First-principles data

Within GFN1-xTB (tight binding), Si8Ge7C (F-43m) (-1% biaxial strain in the (001) plane) is found to have an average volume per atom of 21 Å^3/atom.
Ag1 Al1 Co1 (#156) was studied in SevenNet-0 (machine-learned potential), where its average volume per atom equals 14 Å^3/atom.
Within DFT-PBE, ordered Ge1.5Si1.5N4 (#146) (+0.5% (0001) biaxial strain) is found to have an average volume per atom of 11 Å^3/atom.
Within PET-OMAD-S (machine-learned potential), ordered Hf0.5Ti0.5NbSi2 (#6) (+1.5% (100) biaxial strain) is found to have an average volume per atom of 16 Å^3/atom.
TiTaC2 (P4/mmm) was studied in DFT-PBE, where its average volume per atom equals 11 Å^3/atom.
As1 Gd1 La3 P7 (#9) was studied in PBE+U, where its average volume per atom equals 23 Å^3/atom.
C (Fd-3m) was studied in DFT (LDA), where its average volume per atom equals 6 Å^3/atom. In the lab, it shows a volume of 5.67 Å³/atom (diffraction).
Si1 Zr1 (#225) was studied in PET-OMat-S (machine-learned potential), where its average volume per atom equals 20 Å^3/atom. Measurements on Si1 Zr1 (Cmcm) find a volume of 17.49 Å³/atom (diffraction).
Within GFN1-xTB (tight binding), InGaAlP3 (P3m1) (-1% biaxial strain in the (10-10) plane) is found to have an average volume per atom of 23 Å^3/atom.
Within DFT (LDA), BaHfFe2Si2 (P4mm) is found to have an average volume per atom of 19 Å^3/atom.
Within DFT (LDA), Nb1 Se6 Sr2 Ti1 (#164) is found to have an average volume per atom of 23 Å^3/atom.
Within AM05, AuCu3-type LaSn3 is found to have an average volume per atom of 27 Å^3/atom. When it is measured, the volume is 27.17 Å³/atom (diffraction).
Sc4AlN5 (I4/mmm) (-1% uniaxial strain along [100]) was studied in DFT-PBE, where its average volume per atom equals 11 Å^3/atom.
Within DFT-r2SCAN, K2HF (P4/mmm) (+1% biaxial strain in the (110) plane) is found to have an average volume per atom of 20 Å^3/atom.
spinel HgAl2S4 was studied in DFT-PBE, where its average volume per atom equals 20 Å^3/atom. When HgAl2S4 (I-4) is measured, the volume is 22.07 Å³/atom (diffraction).
Within DFT-PBE, ordered Hf0.25Zr0.75O2 (#115) (-2.4% (001) biaxial strain) is found to have an average volume per atom of 11 Å^3/atom.